DFT results

## LaFeSi (space group P4/nmm, #129), (100) surface plane, 6.1 Å film
r2SCAN+rVV10 results
remark: doubtful: it includes the strain energy of another functional's geometry
specific surface energy: 1.32 J/m2

## rocksalt caesium iodide, (001) surface plane, 3.8 Å film
DFT-PBEsol results
VBM depth below vacuum: 5.37 eV
lab value: CsI (Pm-3m): ionisation energy = 6.4 eV (photoemission threshold)

## ditantalum pentoxide (space group Pmmn, #59), (100) surface plane, 3.8 Å film
DFT-PBEsol results
average nearest-neighbour interatomic distance: 1.884 Å
geometric slab thickness excluding atomic radii: 2.243 Å
minimum distance between any two atoms: 1.821 Å

## HfTiO4 (space group P21/m), neutral Ti vacancy, 24-atom cell
PBE+rVV10L results
net magnetic moment of the simulation cell (spin only): 2 μ_B
largest on-site spin moment: 0.715 μ_B

## cubic boron nitride
PW91 results
calculated band gap: 4.59 eV
lab value: band gap = 6.4 eV (cubic)

## 3R-MoS2 (space group R3m), sheet, 1 layer
r2SCAN+rVV10 results
E_vac − E_CBM: 4.23 eV
lab value: MoS2 (P63/mmc): electron affinity = 4 eV

## HgZnSiSe4 (space group I-4, #82), neutral silicon-on-selenium antisite, 35-atom cell
DFT-PBE results
average nearest-neighbor outward relaxation at the defect site: -0.056 Å
largest atomic shift in the host crystal: 0.934 Å

## ordered Mg0.5Zn0.5O (space group Pmn21, #31), iron atom occupying a zinc lattice site, 1 in 8
vdW-DF-C09 results
net magnetic moment of the simulation cell (spin only): 4.076 μ_B
largest on-site spin moment: 3.568 μ_B

## SbVTe3Se, two-dimensional (2D) nanosheet
DFT-PBE results
remark: doubtful
work function φ: 4.97 eV

## 1T-stannic sulfide, two-dimensional (2D) nanosheet, 2 layers
DFT (LDA) results
E_vac − E_CBM: 5.42 eV
lab value: SnS2 (P-3m1): electron affinity = 4.16 eV (single crystal, 300 K, slight surface contamination, possible band bending, XPS and IPES)

## α-aluminum trihydride, (11-20) surface plane, 8.8 Å film
DFT-HSE06 results
calculated minimum direct band gap: 3.686 eV
lab value: bulk AlH3 (R-3c): optical gap = 3.72 eV (powder, UV-vis diffuse reflectance absorption edge)

## clinopyroxene magnesium metagermanate, (001) surface plane, 5.1 Å film
DFT-PBEsol results
remark: doubtful
average nearest-neighbour interatomic distance: 1.817 Å
minimum distance between any two atoms: 1.699 Å